DFT results

When a neutral copper interstitial defect in α-cristobalite SiO2 in P4_12_12, no. 92 (24-atom cell) is calculated with GGA-PBEsol, the cell spin magnetic moment is 0.925 Bohr magnetons and the highest spin magnetic moment among all atomic sites is 0.271 Bohr magnetons. We ran GGA-PBEsol on the (110) face of CdPb4Te5 in I4/m, no. 87 (7.1 Å film) and found that its calculated band gap is 0.90 eV. We ran GGA-PBEsol on a neutral vacancy in Ru (36-atom cell) and found that its DOS near E_F (about ±0.4 eV) is 0.831 states/eV per atom. When Mo2Ti in Fmmm, no. 69 is calculated with PET-OMAD-S (machine-learned potential), the cell volume per atom is 15.4 Å³ per atom. When CuCo6 in R-3m, no. 166 is calculated with SevenNet-l3i5 (machine-learned potential), the bulk elastic modulus is 156 GPa. We ran DFT-LDA on the (001) face of Fe2MoB4 in Immm, no. 71 (12.5 Å film) (remark: doubtful: it includes the strain energy of another functional's geometry) and found that its γ_surf is 3.18 J/m². When an isolated sheet of WS2 in P6_3/mmc, no. 194 (4 layers) is calculated with r²SCAN, the electron affinity χ is 4.10 eV. Experimentally, WS2 (R3m) has an electron affinity of 3.62 eV (film, 1 layer, inverse photoemission with UPS). When arsenic incorporated on the sulfur sublattice in Zn3SSe2 in P3m1, no. 156 (1 in 4) is calculated with r²SCAN, the lattice parameter a is 3.959 Å, the unit-cell parameter c is 9.672 Å, the mean distance between the dopant and its 4 nearest neighbours is 2.403 Å and the atomic volume change ΔΩ/Ω_0 is 1.076 %. We ran GGA-PBE on ZrO2 in Ccce, no. 68 (under +1.5% of biaxial strain in the (110) plane) and found that its lattice parameter a is 5.069 Å, its b lattice parameter is 5.200 Å and its unit-cell parameter c is 5.359 Å. We ran MS2 on a neutral carbon interstitial defect in Ti5Ge3 in P6_3/mcm, no. 193 (32-atom cell) and found that its DOS near E_F (about ±0.4 eV) is 0.646 states/eV per atom. When zinc incorporated on the indium sublattice (site 3 of 3) in In3ScO6 in R3, no. 146 (1 in 12) is calculated with DFT-LDA, the cell spin magnetic moment is 0.998 Bohr magnetons and the highest spin magnetic moment among all atomic sites is 0.097 Bohr magnetons. When Pb2SnGe3 in I-4m2, no. 119 is calculated with DFT-LDA (remark: doubtful), the DOS near E_F (about ±0.4 eV) is 0.153 states/eV per atom.